| formula | symmetry | system | functional | remark | calculated band gap [eV] | experimental value |
|---|---|---|---|---|---|---|
| half-Heusler LuPdBi | F-43m | - | HSE06 | - | 0.00 | - |
| Fe2 Ge1 | - | (10-10) surface slab, ~11 Å thick | PBEsol | - | 0.00 | - |
| Hf1 In4 Zr5 | #123 | (110) facet, slab thickness = 6.6 Å | HISS | - | 0.00 | - |
| copper disulfide | #166 | (10-10) facet, slab thickness = 8.4 Å | PBEsol | - | 0.00 | bulk CuS2 (pyrite, Pa-3): band gap 0 eV (a metal, no gap) |
| Ir2 Mg2 Sr1 | - | (100) surface slab, thickness t ≈ 11 Å (ordered-cell indices), Ru substitution at the outermost Ir sites | PBEsol | - | 0.00 | - |
| Sc5Sb3PSe | Cm | - | MS0 | - | 0.00 | - |
| Al2PAs | R-3m | (11-20) surface, 7.2 Å film | HSE06 | - | 0.33 | - |
| MoRuGe2 | P21 | - | HSE06 | - | 0.00 | - |
| Au4 Bi2 Ge1 | #11 | - | PBEsol | - | 0.00 | - |
| Ba1 Fe2 Si2 | #139 | (101) facet, slab thickness = 7.6 Å | PBEsol | - | 0.00 | - |
| Ga1 Mg1 Ru1 | - | (100) surface slab, thickness t ≈ 10 Å (ordered-cell indices), Zn substitution at the outermost Ga sites | HSE06 | - | 0.00 | - |
| InAl3P3Sb | R3m | - | HSE06 | - | 1.10 | - |
| WReS4 | Pmmn | - | HSE06 | - | 0.00 | - |
| Li2ZnSiS4 | I-4 | (100) surface, 11.1 Å film | HSE06 | - | 4.00 | bulk Li2ZnSiS4 (orthorhombic): band gap 3.9 eV |
| Al1 B1 Ta1 | #63 | (001) facet, slab thickness = 7.7 Å | HSE06 | - | 0.00 | - |
| silver aluminate | #33 | (100) facet, slab thickness = 8.0 Å | LDA | - | 0.89 | bulk AgAlO2 (orthorhombic β, Pna21): band gap 2.95 eV |
| C2 Ta1 W1 | - | (11-20) surface slab, ca. 7 Å thick, outermost tantalum exchanged for niobium | HISS | - | 0.00 | - |
| C4 Ta1 V5 | - | (100) surface slab, ≈12-Å-thick layer, indices in the ordered crystal's lattice basis | HISS+SOC | - | 0.00 | - |
| BeZnSn2As4 | I-4 | (100) surface, 11.4 Å film | HSE06 | - | 1.38 | - |
| Co2 Ir3 W1 | - | (110) surface slab, thickness t ≈ 8 Å (ordered-cell indices), Ru substitution at the outermost Co sites | HISS | - | 0.00 | - |
| BaSr4Zn | P4/mmm | (110) surface, 8.5 Å film | HISS | - | 0.00 | - |
| F4 O2 Rb2 Te1 | #87 | (101) facet, slab thickness = 15.3 Å | r²SCAN | - | 4.12 | - |
| In1 N1 Zr2 | - | (11-20) surface slab, thickness t ≈ 10 Å (ordered-cell indices), Al substitution at the outermost In sites | r²SCAN | - | 0.00 | - |
| In1 Pd1 U1 | #189 | - | LDA | - | 0.00 | band gap 0 eV (a metal, no gap) |
| magnesium metasilicate post-perovskite | - | (110) facet, slab thickness = 5.2 Å | r2SCAN+rVV10 | - | 4.31 | bulk MgSiO3 (enstatite, Pbca): band gap 8.8 eV (300 K, normal-incidence specular reflectance) |
| Ti3Ir2In3 | P-62m | (10-10) surface, 19.0 Å film | r2SCAN+SOC | - | 0.00 | - |
| Al1 Ru4 Ta2 Ti1 | - | (110) surface slab, ca. 9 Å thick, outermost aluminum exchanged for iridium | PBEsol | - | 0.00 | - |
| Cs1 La1 Te2 | #160 | (11-20) facet, slab thickness = 11.7 Å | HISS | - | 2.36 | - |
| HfPd2Au | P4/mmm | - | r2SCAN+SOC | - | 0.00 | - |
| Cu8 Sn3 | #12 | - | r2SCAN+rVV10 | - | 0.00 | - |
| Al4 Cu3 Ir4 Mo1 | #5 | (100) facet, slab thickness = 4.1 Å | HSE06 | - | 0.00 | - |
| La4As3N | Pm-3m | - | HSE06 | doubtful: the gap is so narrow that the bands may be crossed or inverted | 0.12 | - |